Q: What does PET-OMat-S (machine-learned potential) give for rhombohedral PbZnS₂ (R-3m) (remark: without LO-TO splitting)?
A: The highest-frequency Γ mode without LO–TO splitting is 255 cm⁻¹.

Task: estimate the DFT-PBE result for orthorhombic Nb₂CSi (Pmmn) (at 3 GPa).
Answer: a 3.103 Å, unit cell dimension b 4.754 Å, c 7.602 Å, density 6.692 g/cc, average nearest-neighbour interatomic distance 2.241 Å and minimum distance from Nb to its nearest neighbors 2.114 Å

Task: estimate the DFT-PBE result for rutile TiO₂ (at 4.5 GPa).
Answer: ε(0) 695
Measurements on TiO2 (rutile, P42/mnm) at ambient pressure find a static permittivity of 104.

Q: What does DFT (LDA) give for Heusler Cu₂NiSn?
A: The formation energy is 0.1 eV per atom.
Measurements on Cu2NiSn (alloy, Fm-3m) find a formation enthalpy of -56.39 kJ/mol (298 K, tin solution drop calorimetry).

Task: estimate the DFT-PBE result for tetragonal ZrHfN₂ (P4/mmm) (on the lattice of ZrTiN2).
Answer: average DOS within approximately ±0.2 eV of the Fermi level 0.274 states/eV per atom and average vF 11.14 10⁵ m/s

Task: estimate the PBE0 result for monoclinic Sb₄STe₅ (Pm) (+3% uniaxial strain along [001]).
Answer: calculated smallest direct gap 1.184 eV

Q: What does DFT-PBEsol give for cubic PbHfO₃ (at 3 GPa)?
A: The a is 4.085 Å, the density is 10.56 g/cc, the average nearest-neighbour interatomic distance is 2.212 Å and the average Pb-site bond length (12 nearest neighbors) is 2.889 Å.

Task: estimate the HSE06@PBE result for monoclinic SiGe₂N₄ (P2₁/m) (+2% biaxial strain in the (010) plane).
Answer: calculated E_gap 3.9 eV

Task: estimate the PBE+U result for monoclinic Li₄V₃SbO₈ (C2/m).
Answer: highest spin moment of any atom 1.940 μB

Task: estimate the DFT-PBE result for cubic LaMnO₃.
Answer: cell volume per atom 12 Å^3/atom
When LaMnO3 (Pnma) is measured, the volume is 12.24 Å³/atom (diffraction).

Q: What does DFT-PBE give for monoclinic Al₆Te₇ (P2₁/m)?
A: The average DOS within approximately ±0.4 eV of the Fermi level is 0.180 states/eV per atom.

Q: What does DFT-PBE give for zeta′-Ag₂Ga (remark: doubtful)?
A: The N(EF) is 0.354 states/eV per atom.

Task: estimate the DFT-PBEsol result for hexagonal NbC (P6₃/mmc).
Answer: cell volume per atom 11 Å^3/atom
In the lab, NbC (Fm-3m) shows a volume of 11.16 Å³/atom (diffraction).

Q: What does MACE-MPA-0 (machine-learned potential) give for orthorhombic Pt₁₀AuAlP₂ (Pmmm) (+2.25% biaxial strain in the (001) plane)?
A: The elastic strain energy is 8.972 meV atom⁻¹ and the average in-plane stress (tensile positive) is 3.884 GPa.

Q: What does DFT-HSE06 give for zinc-blende InAs (F-43m) (+5.4% shear strain between [001] and [110]) (remark: doubtful: the gap is so narrow that the bands may be crossed or inverted)?
A: The calculated E_gap is 0.1 eV.
Measurements on unstrained InAs (cubic, F-43m) find a band gap of 0.36 eV (300 K).

Task: estimate the DFT-r2SCAN result for In4Ga4SSe7 (P3m1).
Answer: calculated smallest direct gap 0.894 eV

Task: estimate the GFN1-xTB (tight binding) result for trigonal Sn₇Si (P3m1).
Answer: B0 58 GPa

Q: What does HSE06@PBE give for monoclinic TaNbO₅ (Pm)?
A: The calculated E_gap is 3.7 eV.

Q: What does PBE+D3(BJ) give for rhombohedral TaS₂ (R-3m)?
A: The average DOS within approximately ±0.2 eV of the Fermi level is 0.475 states/eV per atom, the average vF is 5.435 10⁵ m/s, the unscreened plasma energy averaged over polarisation directions is 4.753 eV, the in-plane Drude plasma frequency is 5.692 eV, the mean ρ0 × λ over crystal directions is 13.49 10⁻¹⁶ Ω m² and the resistivity–mean free path product in the basal plane is 9.463 10⁻¹⁶ Ω m².
When TaS2 (P63/mmc) is measured, the plasma energy is 2.98 eV (roughly, in the basal plane, from the integrated optical conductivity, on a single crystal).

Task: estimate the r2SCAN+D3(BJ) result for monoclinic ZrS₃ (P2₁/m) (-2% biaxial strain in the (001) plane).
Answer: cell volume per atom 20 Å^3/atom

Q: What does DFT-r2SCAN give for tetragonal InAlSb₂ (P-4m2) (+2.4% uniaxial strain along [001]) (remark: without LO-TO splitting)?
A: The highest-frequency Γ mode without LO–TO splitting is 312 cm⁻¹.

Q: What does PBE+D3(BJ) give for orthorhombic W₂Se₃Te (Pmn2₁) (remark: doubtful)?
A: The conduction-band effective mass is 0.42 m₀.

Task: estimate the PBE+U result for orthorhombic CsGdF₄ (Pnma).
Answer: formation energy -3.9 eV per atom

Q: What does PBE+U give for orthorhombic Fe₂GeO (Cmmm) (remark: doubtful: it relaxed to a cell whose proportions differ from the given one's by over 8%)?
A: The total magnetic moment per atom is 1.8 μB/atom.